Calculated properties

Q: What does GGA-PBE give for Ga4Rb3CsS8 (C2, no. 5)?
A: The cell volume per atom is 31.2 A^3/atom.

Task: estimate the PET-MAD-S 1.6 (machine-learned potential) result for Sn2GaAg9 (P-3m1, no. 164).
Answer: cell volume per atom 18.4 A^3/atom

Q: What does GGA-PBEsol give for CoFeCeGe2 (I-4m2, no. 119)?
A: The cell volume per atom is 15.7 A^3/atom.

Task: estimate the rev-vdW-DF2 result for zinc-blende ZnSe (F-43m).
Answer: cell volume per atom 23.5 A^3/atom
In the lab, it shows a volume of 22.55 Å³/atom (diffraction).

Q: What does PET-OMAD-S (machine-learned potential) give for Pb4Se3S (Pm-3m)?
A: The cell volume per atom is 27.8 A^3/atom.

Q: What does GGA-PBEsol give for alpha-WO3 (P4/nmm, no. 129)?
A: The cell volume per atom is 14.0 A^3/atom.
When it is measured, the volume is 13.83 Å³/atom (diffraction).

Q: What does LDA give for polar orthorhombic ZrO2?
A: The cell volume per atom is 11.0 A^3/atom.
In experiments on it, the volume is 11.28 Å³/atom (diffraction).

Q: What does PET-OMAD-S (machine-learned potential) give for Hf2Zr2Si4SeS3 (I4mm)?
A: The cell volume per atom is 16.7 A^3/atom.

Q: What does GFN1-xTB (tight binding) give for AlGaIn2N4 (Pm, no. 6)?
A: The cell volume per atom is 14.7 A^3/atom.

Q: What does r²SCAN give for TiSn3S4Te3Se (Cm)?
A: The cell volume per atom is 27.1 A^3/atom.

Task: estimate the PET-OMat-S (machine-learned potential) result for VMnSi2 (P21, no. 4).
Answer: cell volume per atom 12.4 A^3/atom

Q: What does GGA-PBE give for ordered GaP0.75As0.25 (Amm2, no. 38)?
A: The cell volume per atom is 21.5 A^3/atom.

Task: estimate the PET-OMat-S+D3(BJ) (machine-learned potential) result for ordered Hf0.5Zr0.5S2 (P2/m, no. 10).
Answer: cell volume per atom 21.7 A^3/atom

Q: What does GGA-PBE give for TaMo (Pm-3m)?
A: The cell volume per atom is 16.8 A^3/atom.

Task: estimate the GGA-PBEsol result for Ru3W (P63/mmc, no. 194).
Answer: cell volume per atom 13.9 A^3/atom

Task: estimate the SevenNet-l3i5 (machine-learned potential) result for VTiHf2O8 (P-1, no. 2).
Answer: cell volume per atom 11.6 A^3/atom

Q: What does PET-OMat-S (machine-learned potential) give for Hf3Zn2CoGa3 (P-6)?
A: The cell volume per atom is 16.6 A^3/atom.

Task: estimate the rVV10 result for MgSn2Ge3O6 (Pmm2).
Answer: cell volume per atom 16.7 A^3/atom

Task: estimate the PET-OMat-S (machine-learned potential) result for TiLaGe2 (Cmcm, no. 63).
Answer: cell volume per atom 21.9 A^3/atom

Q: What does GGA-PBE give for B1 ScN?
A: The cell volume per atom is 11.4 A^3/atom.
Measurements on it find a volume of 11.46 Å³/atom (diffraction).

Task: estimate the SevenNet-l3i5+D3(BJ) (machine-learned potential) result for NbTaScLaO8 (I-4, no. 82).
Answer: cell volume per atom 12.6 A^3/atom

Q: What does MACE-MPA-0 (machine-learned potential) give for PbF2 (Fm-3m)?
A: The cell volume per atom is 18.1 A^3/atom.
In the lab, it shows a volume of 17.38 Å³/atom (diffraction).

Q: What does GGA-PBEsol give for ZrHfGe2O8 (I-4m2, no. 119)?
A: The cell volume per atom is 11.7 A^3/atom.

Task: estimate the PET-OMat-S (machine-learned potential) result for FePd3 (Pmmn, no. 59).
Answer: cell volume per atom 14.7 A^3/atom

Task: estimate the SevenNet-0 (machine-learned potential) result for 3C-SiC (F-43m, no. 216).
Answer: cell volume per atom 10.5 A^3/atom
As measured, it has a volume of 10.35 Å³/atom (diffraction).

Q: What does GGA-PBE give for TiNbSr2O6 (P4/mmm, no. 123)?
A: The cell volume per atom is 13.0 A^3/atom.

Q: What does GGA-PBEsol give for ordered Mg0.25Zn0.75O (Pm, no. 6)?
A: The cell volume per atom is 11.9 A^3/atom.

Task: estimate the PET-OMat-S (machine-learned potential) result for Li3PS4 (I-42m, no. 121).
Answer: cell volume per atom 19.8 A^3/atom

Task: estimate the GGA-PBEsol result for NiCo5Mg12 (C222, no. 21).
Answer: cell volume per atom 16.6 A^3/atom

Q: What does GGA-PBEsol give for SnGeSi (Cm, no. 8)?
A: The cell volume per atom is 25.3 A^3/atom.

Task: estimate the SevenNet-0 (machine-learned potential) result for Zn2MgO3 (Cmc21, no. 36).
Answer: cell volume per atom 12.4 A^3/atom

Q: What does PET-OMat-S (machine-learned potential) give for Y2Sc3N5 (Immm)?
A: The cell volume per atom is 12.9 A^3/atom.